DFT results

| Compound | Symmetry | Case | Theory | Result | lab value |
|---|---|---|---|---|---|
| P6Sn2Sr5 | Pbam | - | DFT (r2SCAN) | total magnetic moment per atom 0.00 μB/atom | - |
| Al2Ge2Sc3Ti3 | P2_1/m | - | DFT-PBE | ρ 4.32 g/cm^3; energy above the lowest-energy combination of other phases 44 meV per atom; energy of cohesion 4.82 eV per atom; density of states at the Fermi level 0.86 per eV per atom | - |
| LiAcHfO4 | P4/nmm | - | DFT (r2SCAN) | V/N 14.2 Å3/atom | - |
| RbGeF3 | R3c | - | DFT (r2SCAN) | V/N 20.2 Å3/atom | - |
| Au5Eu | P6/mmm | - | DFT-PBE | ρ 14.60 g/cm^3; energy above the lowest-energy combination of other phases -5 meV per atom; energy of cohesion 3.31 eV per atom; density of states at the Fermi level 0.50 per eV per atom | - |
| Laves phase Ni3SiTi2 | - | - | DFT-PBE | formation energy -0.62 eV per atom | - |
| AsCu3O8Zn | R-3m | - | DFT (r2SCAN) | formation energy -0.74 eV per atom | - |
| CCl2N2S2 | Cmme | - | r2SCAN+D4 | ρ 2.05 g/cm^3; energy above the lowest-energy combination of other phases 237 meV per atom | - |
| elpasolite Br6Cs2NaSc | Fm-3m | - | the RPA on the volume (on PBEsol's orbitals) | RPA atomic volume 33.18 Å3/atom | - |
| AsLi3Mn2Sn | P4mm | start: HSE06 | spin-polarised G₀W₀@HSE06 | energy of the lowest unoccupied d state relative to the CBM (G0W0 on HSE06) 0.77 eV | - |
| NaLaTi2O6 | R32 | - | hybrid DFT (HSE06) | calculated direct gap Eg^dir 3.75 eV | - |
| Cs2I6SbTl | R-3 | - | DFT (r2SCAN) | V/N 49.4 Å3/atom | - |
| Cl3Rb | Pa-3 | - | DFT (r2SCAN) | formation energy -1.21 eV per atom | - |
| GeMn2O6Ru | R3 | - | r2SCAN+U | formation energy -1.77 eV per atom | - |
| Ca3InSb3 | Pnma | - | r2SCAN+rVV10 | total magnetic moment per atom 0.00 μB/atom | - |
| CrI6Tc | P4_2/m | - | r2SCAN+rVV10 | largest local moment 3.10 Bohr magnetons; μ0M 0.04 T; lowest energy among non-FM spin configurations, referenced to FM -15 meV per magnetic atom | - |
| chalcopyrite P2SnZn | - | - | G₀W₀@r2SCAN | offset of the smallest direct gap above the band gap in G0W0 starting from r2SCAN 0.00 eV | - |
| Ba2Nb5O9 | P4/mmm | - | DFT-PBE | V/N 13.6 Å3/atom | volume 13.29 Å³/atom (diffraction) |
| CaO6Pb2Te | C2/c | - | DFT (r2SCAN) | ρ 7.82 g/cm^3; energy above the lowest-energy combination of other phases 10 meV per atom; energy of cohesion 4.42 eV per atom | CaO6Pb2Te (monoclinic): density 7.888 g/cm³ (X-ray density) |
| CI2LaY | R3m | - | BEEF-vdW | calculated VBM–CBM gap 0.75 eV | - |
| BiO6Pb2Sb | R3 | - | r2SCAN+rVV10 | V/N 15.1 Å3/atom | - |
| ordered In0.5Al0.5P | Pmn2_1 | - | r2SCANh | calculated direct gap Eg^dir 2.43 eV; ρ 3.70 g/cm^3; energy above the lowest-energy combination of other phases 21 meV per atom | In0.5Al0.5P (zincblende random alloy, F-43m): smallest direct gap 2.6 eV (film, low-temperature optical absorption) |
| LiFePO4 | Cmcm | - | PBE+U | V/N 10.5 Å3/atom | LiFePO4 (Pnma): volume 10.41 Å³/atom (293 K, diffraction) |
| Al2Hf4Ni | Cmmm | - | DFT (r2SCAN) | formation energy -0.36 eV per atom | - |
| ordered CsIn0.5Ga0.5H2 | P2_1/m | - | DFT (r2SCAN) | calculated VBM–CBM gap 0.74 eV | - |
| CaNi2Si2 | I4/mmm | - | DFT (r2SCAN) | ρ 4.69 g/cm^3; energy above the lowest-energy combination of other phases -44 meV per atom; energy of cohesion 4.80 eV per atom; density of states at the Fermi level 0.54 per eV per atom | - |
| F2Fe | C2/m | - | r2SCAN+U | formation energy -2.42 eV per atom | F2Fe (P42/mnm): formation enthalpy -703 kJ/mol (298 K) |
| Na3TaTe4 | P-43m | - | DFT-PBE | total magnetic moment per atom 0.00 μB/atom | - |
| CuInSe2 | P4_12_12 | - | hybrid DFT (HSE06) | calculated direct gap Eg^dir 0.76 eV | CuInSe2 (chalcopyrite, I-42d): band gap 1.01 eV (quoted experimental gap-composition relation) |
| RuOI2 | Immm | - | r2SCAN+rVV10 | ρ 6.30 g/cm^3; energy above the lowest-energy combination of other phases 52 meV per atom; energy of cohesion 3.60 eV per atom; density of states at the Fermi level 0.11 per eV per atom | - |
| Au2InTi | Fm-3m | - | DFT-PBEsol | total magnetic moment per atom 0.00 μB/atom | - |
| Al3Te5Tl | I2_12_12_1 | - | r2SCAN+rVV10 | formation energy -0.49 eV per atom | - |